First-principles data

We ran rev-vdW-DF2 on a neutral Sb interstitial in Ge2SbAsTe5 (P3m1) (36-atom cell) and found that its calculated energy of the lowest unoccupied state relative to the highest occupied state is 0.000 eV. When TiNbO4 (100) (I-4m2) (5.9 Å thick film) is calculated with MACE-MPA-0 (machine-learned potential), the surface energy σ is 0.77 J m-2. When a film, in (110) orientation, of NiZn (around 8 Å in thickness) is calculated with DFT-PBE, the density of states within about 0.2 eV of the Fermi energy is 0.485 states/eV per atom. When a two-dimensional structure of Al2TeSe (R3m) (layer count 2) is calculated with SevenNet-l3i5+D3(BJ) (machine-learned potential), the cleaving energy is 0.24 J m-2. When the (10-10) surface of silver subfluoride (Ag2F) (12.7 Å thick film) is calculated with DFT-PBE, the work function Φ is 5.09 eV. We ran DFT-PBE on wurtzite GaAs (P63mc) and found that its lattice constant a is 4.066 Å, its unit-cell parameter c is 6.698 Å, its mass per unit volume is 5.009 g/cm3, its mean NN distance is 2.494 Å and its separation of the closest pair of atoms is 2.494 Å. Experiment gives it a = 3.989, c = 6.564 Å (powder). Experiment gives GaAs (sphalerite, F-43m) a density of 5318 kg/m³, or 5.318 g/cm³. When fluorite-type PtAl2 (Fm-3m) is calculated with DFT (r2SCAN), the highest Gamma-point phonon wavenumber of the calculated cell is 321.8 cm⁻¹. When a two-dimensional structure of CdGeBr2Cl4 is calculated with DFT-PBEsol, the m_e* is 3.77 mₑ. We ran SevenNet-l3i5 (machine-learned potential) on the (001) surface of rock-salt SnSb (Fm-3m) (9.1 Å film) and found that its surface energy σ is 0.27 J m-2. We ran DFT (LDA) on the (0001) surface of Zr3C2 (R-3c) (10.7 Å film) and found that its density of states within about 0.4 eV of the Fermi energy is 0.751 states/eV per atom. We ran HSE06@PBE on a sheet of Ge2NI (Pmn21) (2 layers) and found that its CBM depth below vacuum is 4.07 eV. When Ta3Al3C5 (Cm) is calculated with MACE-MPA-0 (machine-learned potential), the G_H is 105.5 GPa, the Hill Young's modulus E_H is 269.0 GPa and the highest Gamma-point phonon wavenumber of the calculated cell is 648.9 cm⁻¹. When HfZrO4 (100) (Pmmn) (7.2 Å thick film) is calculated with rev-vdW-DF2 (remark: doubtful: it includes the strain energy of another functional's geometry), the surface energy σ is 1.29 J m-2. When YScIn2N4 (C2/m) is calculated with PET-OMAD-S (machine-learned potential), the G_H is 90.35 GPa, the Hill Young's modulus E_H is 230.9 GPa, the ν_VRH is 0.278, the polycrystalline longitudinal sound velocity is 6.521 km s⁻¹, the isotropic aggregate V_S is 3.618 km s⁻¹ and the elastic-constant Debye temperature T_D is 515.4 K. When Bi4Se3SI4 (Pm) is calculated with DFT (r2SCAN), the mass per unit volume is 6.458 g/cm3, the mean NN distance is 2.865 Å, the lattice constant a is 8.929 Å, the cell length b is 4.243 Å, the unit-cell parameter c is 10.95 Å and the ∠(a, c) of the conventional cell is 90.42 °. We ran DFT (LDA) on a two-dimensional structure of HfTiS2Se2 (Pm) (layer count 2) and found that its work function Φ is 5.63 eV.